Ti5VPd4 (P4/mmm) / DFT (r2SCAN) / maximum ρλ over the transport axes: 19.9 ×10⁻¹⁶ Ω m² / transport spin polarization Pt: 25 %
Ba2SiO4 (Pnma) / DFT (r2SCAN) / main component Vzz of the EFG tensor at Si: -1.05 ×10²¹ V/m² / asymmetry parameter η of the Si EFG tensor: 0.84
TiFeCo2 (P4/mmm) / DFT (r2SCAN) / density of states at the Fermi energy: 0.58 per eV per atom
Ag10Ge4O13 (P-1) / hybrid DFT (HSE06) / calculated Eg: 1.18 eV
Pd5Cu2Ag2 (P-1) / DFT (r2SCAN) / n(Pd 4d) per atom summed over filled states: 9.4 / normalized first moment of the occupied Pd 4d projected density of states about EF: -2.26 eV / n(Cu 3d) per atom summed over filled states: 9.8 / normalized first moment of the occupied Cu 3d projected density of states about EF: -1.95 eV / n(Ag 4d) per atom summed over filled states: 9.8 / normalized first moment of the occupied Ag 4d projected density of states about EF: -4.38 eV
C8H3Cl2FN2 (P2_1/c) / r2SCAN+rVV10 shifted to the HSE06 gap / 589 nm refractive index along an indicatrix axis inclined at 22° to a: 1.64 / principal index of refraction at λ = 589 nm with vibration direction 31° from c: 2.07 / n (E ∥ b, λ = 589 nm): 2.19
GaTh5Se4 (I4/m) / r2SCAN+rVV10 / volume per atom: 26.6 Å^3/atom
Mg4Pd3Pt2 (P-3m1) / DFT (r2SCAN) / hyperbolic window width: 0.00 eV / mean interband ε″ (800–2500 nm): 39
Mg3PtIn (Pmmn) / DFT (r2SCAN) / volume-specific absorption cross-section σ_abs/V of a small sphere in H₂O (400–700 nm): 17 μm²/μm³ / volume-specific absorption cross-section σ_abs/V of a small sphere in H₂O (700–1350 nm): 3.9 μm²/μm³
Ca4PtCu3 (Pmm2) / DFT (r2SCAN) / Fermi-level DOS including spin-orbit effects: 0.39 per eV per atom / atomization energy per atom with SOC: 3.49 eV per atom
Ba2MgRh2 (Immm) / DFT (r2SCAN) / mean Bader charge on barium atoms: 1.03 e / mean Bader charge on magnesium atoms: 1.32 e / mean Bader charge on rhodium atoms: -1.69 e
RbLa2CuS4 (Cmcm) / DFT (r2SCAN) / Eg (r2SCAN, no SOC): 1.30 eV
Hg2CdMnO6 (P-1) / r2SCAN+U / mean Bader charge on mercury atoms: 1.06 e / mean Bader charge on cadmium atoms: 1.41 e / mean Bader charge on manganese atoms: 2.02 e / mean Bader charge on oxygen atoms: -0.92 e
gadolinium iron garnet (Gd3Fe5O12) / r2SCAN+U / local magnetic moment on Gd: 6.88 μB / local magnetic moment on O: -0.08 μB
NiRh4In5 (P4/mmm) / DFT (r2SCAN) / elastic stiffness constant C11: 223 GPa / elastic stiffness constant C12: 122 GPa / elastic stiffness constant C13: 147 GPa / elastic stiffness constant C33: 198 GPa / elastic stiffness constant C44: 83.6 GPa / elastic stiffness constant C66: 80.2 GPa
BaSr5Bi4 (C2/m) / r2SCAN+rVV10 / intensity reflection coefficient at 450 nm: 37 % / intensity reflection coefficient at 550 nm: 37 % / intensity reflection coefficient at 633 nm: 35 % / intensity reflection coefficient at 650 nm: 35 %
InCrF6 (R-3) / r2SCAN+U / modulus of elasticity in shear: 31.7 GPa / Young's modulus: 70.5 GPa / Poisson ratio (ν): 0.11 / density ρ: 4.46 g/cm3 / modulus of hydrostatic compression: 25.2 GPa / elastic anisotropy index Aᵁ: 3.9
Sr2SiO4 (Fddd) / r2SCAN shifted to the HSE06 gap / index of refraction along a at a wavelength of 589 nm: 1.70 / n (E ∥ b, λ = 589 nm): 1.70 / index of refraction for c-polarized light (589 nm): 1.69 [observed: Sr2SiO4 (P21/c): refractive index 1.727 (at 656 nm, middle principal value, dispersion immersion method); Sr2SiO4 (phase not stated): refractive index 1.732 (at 589 nm, middle principal value)]
TlAg3MnSe4 (P-43m) / r2SCAN+rVV10 / Fermi-level DOS including spin-orbit effects: 0.42 per eV per atom
RbCoPuS3 (Cmcm) / hybrid DFT (HSE06) / calculated Eg^dir: 0.96 eV
SrPt2SnSb (P4/nmm), 119Sn Mössbauer effect / DFT (r2SCAN) / δIS (Sn, rel. to CaSnO3 or SnO2): 1.66 mm/s / nuclear quadrupole splitting of Sn: 0.76 mm/s / main component Vzz of the EFG tensor at Sn: -9.21 ×10²¹ V/m² / asymmetry parameter η of the Sn EFG tensor: 0.00
La6GeS4 (Cmcm) / hybrid DFT (HSE06) / calculated Eg: 0.00 eV
La3Pd4Ga2 (C2/m) / DFT (r2SCAN) / real part ε1 of the complex permittivity for 633 nm light: -5.5 / dielectric loss factor ε″ at 633 nm wavelength: 13
Hg(NO3)I (Pnma) / r2SCAN+rVV10 / elastic stiffness constant C44: 3.1 GPa / elastic stiffness constant C55: 9.5 GPa / elastic stiffness constant C66: 3.6 GPa